Calculated properties

ZrTiWN3 (P3m1) by MACE-MPA-0 (machine-learned potential) → GH 82.49 GPa, VRH-averaged elastic modulus E 224.2 GPa, elastic tensor component C11 361.9 GPa, elastic tensor component C12 211.6 GPa, elastic tensor component C13 222.8 GPa, elastic tensor component C33 347.4 GPa
ScN (scandium nitride) (P6_3mc), using the InN cell parameters by PET-OMat-S+D3(BJ) (machine-learned potential) → GH 51.55 GPa, VRH-averaged elastic modulus E 131.4 GPa, elastic tensor component C11 178.8 GPa, elastic tensor component C12 77.84 GPa, elastic tensor component C13 62.84 GPa, elastic tensor component C33 127.7 GPa
ordered Ta0.375Nb0.625N (P3m1) by PET-OMat-S (machine-learned potential) → GH 215.3 GPa, VRH-averaged elastic modulus E 529.8 GPa, elastic tensor component C11 603.2 GPa, elastic tensor component C12 188.1 GPa, elastic tensor component C13 152.4 GPa, elastic tensor component C33 762.8 GPa
Ba2YTaO6 (barium yttrium tantalate) (Fm-3m) by DFT (PBEsol) → GH 86.37 GPa, VRH-averaged elastic modulus E 217.5 GPa, elastic tensor component C11 304.5 GPa, elastic tensor component C12 73.32 GPa, elastic tensor component C44 70.98 GPa
fcc ruthenium by MACE-MPA-0 (machine-learned potential) → GH 214.7 GPa, VRH-averaged elastic modulus E 527.0 GPa, elastic tensor component C11 524.3 GPa, elastic tensor component C12 220.5 GPa, elastic tensor component C44 270.9 GPa, ν (Hill average) 0.227 [experiment: Ru (P63/mmc): shear modulus = 172.6 GPa, Young's modulus = 422 GPa (annealed); Ru (hcp, P63/mmc): Poisson's ratio = 0.25 (298 K, annealed)]
NaSbF4 (sodium tetrafluoroantimonate) (R-3m) by PET-MAD-S 1.6+D3(BJ) (machine-learned potential) → GH 29.92 GPa, VRH-averaged elastic modulus E 76.82 GPa, elastic tensor component C11 119.3 GPa, elastic tensor component C12 53.05 GPa, elastic tensor component C13 34.35 GPa, elastic tensor component C33 73.70 GPa
Mn3Rh2Al3 (P-6m2) by SevenNet-0 (machine-learned potential) → GH 41.87 GPa, VRH-averaged elastic modulus E 114.0 GPa, elastic tensor component C11 212.2 GPa, elastic tensor component C12 133.7 GPa, elastic tensor component C13 76.84 GPa, elastic tensor component C33 240.1 GPa
Fe2CoAl (P4/mmm) by EAM (force field) (remark: doubtful: it relaxed to a cell whose proportions differ from the given one's by over 8%) → GH 55.19 GPa, VRH-averaged elastic modulus E 145.0 GPa, elastic tensor component C11 194.7 GPa, elastic tensor component C12 124.3 GPa, elastic tensor component C13 113.5 GPa, elastic tensor component C33 127.6 GPa
Nb6WC2P5 (P3m1) by PET-OMAD-S (machine-learned potential) → GH 120.7 GPa, VRH-averaged elastic modulus E 304.1 GPa, elastic tensor component C11 315.3 GPa, elastic tensor component C12 122.3 GPa, elastic tensor component C13 152.0 GPa, elastic tensor component C33 446.9 GPa
SiSn (F-43m) by DFT (PBEsol) → GH 38.29 GPa, VRH-averaged elastic modulus E 95.11 GPa, energy relative to the P3m1 phase 20.22 meV atom⁻¹, ν (Hill average) 0.242, HV (empirical estimate) 5.782 GPa
CoNi2GeSi2 (Pm) by PET-OMat-S (machine-learned potential) → GH 61.05 GPa, VRH-averaged elastic modulus E 163.3 GPa, ν (Hill average) 0.337, speed of sound (longitudinal, polycrystalline) 5.957 km s⁻¹, vt (polycrystal) 2.951 km s⁻¹, θD from elastic constants 430.2 K
HgGa2Te4 (I-4) by PET-OMat-S (machine-learned potential) → GH 15.33 GPa, VRH-averaged elastic modulus E 38.32 GPa, elastic tensor component C11 38.43 GPa, elastic tensor component C12 16.57 GPa, elastic tensor component C13 20.39 GPa, elastic tensor component C33 38.97 GPa
wurtzite aluminum phosphide by DFT (PBE) → GH 45.70 GPa, VRH-averaged elastic modulus E 115.7 GPa, elastic tensor component C11 149.5 GPa, elastic tensor component C12 55.70 GPa, elastic tensor component C13 40.42 GPa
SnTiO3 (Pm-3m), using the SnZrO3 cell parameters by MACE-MPA-0 (machine-learned potential) → GH 40.32 GPa, VRH-averaged elastic modulus E 103.9 GPa, elastic tensor component C11 115.0 GPa, elastic tensor component C12 65.55 GPa, elastic tensor component C44 55.99 GPa, ν (Hill average) 0.289
rutile tin dioxide (P4_2/mnm) by optB88-vdW → GH 82.55 GPa, VRH-averaged elastic modulus E 211.3 GPa, elastic tensor component C11 200.1 GPa, elastic tensor component C12 133.3 GPa, elastic tensor component C13 112.7 GPa [experiment: shear modulus = 101.8 GPa (rutile), Young's modulus = 230 GPa (typical, dense ceramic), C11 = 261.7 GPa (single crystal), C12 = 177.2 GPa (cassiterite (rutile structure), 298 K), C13 = 156 GPa (single crystal, ultrasonic pulse superposition)]
Al3P2As (I-4m2) by GFN1-xTB (tight binding) → GH 34.80 GPa, VRH-averaged elastic modulus E 89.41 GPa, elastic tensor component C11 123.9 GPa, elastic tensor component C12 29.93 GPa, elastic tensor component C13 53.91 GPa, elastic tensor component C33 98.98 GPa